Formula; Symmetry; Case; Theory; Result; experimental value
α-CsCl; Pm-3m; on the r2SCAN+rVV10 structure; PBEsol-1/2; calculated energy gap 7.57 eV; band gap 8.3 eV
Bi₂SrO₆; P3̄1m; -; GGA-PBEsol; calculated minimum direct band gap 1.58 eV; -